Computed values

monoclinic Ta2W2S5Se3 (space group Cm), neutral vacant Se site (Va_Se) (site 3 of 3), 24-atom simulation cell, with respect to the elemental phases; PBE+D3(BJ); defect formation energy 2.75 eV
SnO2, substitutional P on the O site (P_O) in a sheet, P doping level: 4.17%; PBEsol+D3(BJ) (remark: doubtful); E_vac − E_CBM 6.80 eV
InGa4N5 (space group R3m), neutral Ga vacancy (site 4 of 4), 30-atom cell, from the pure elements; LAK (remark: doubtful: it includes the strain energy of another functional's geometry); defect formation energy 6.96 eV
tetragonal GeSe2 (space group I-42d); HSE06 hybrid DFT; calculated band gap 2.49 eV [lab value: GeSe2 (amorphous, glass): optical gap = 2.24 eV (approximate)]
rhombohedral PdNi (space group R-3m); DFT-LDA; a-axis lattice constant 2.630 Å; c lattice constant 12.39 Å
Pb2SeS, freestanding sheet; HSE06@PBE; ionisation energy 4.81 eV
orthorhombic InOF (space group Fddd), substitutional Zn on the In site (Zn_In), 1 out of 8; DFT (PBE); a-axis lattice constant 7.078 Å; length of lattice vector b 8.438 Å; c lattice constant 10.38 Å; ⟨d_NN⟩ (dopant site, 6-fold coordination) 2.113 Å; per-atom volume change ΔV/V_0 -2.091 %
tetragonal Zr2Au (space group I4/mmm); DFT (PBE); V/N 21.3 Å^3/atom [lab value: volume = 20.52 Å³/atom (diffraction)]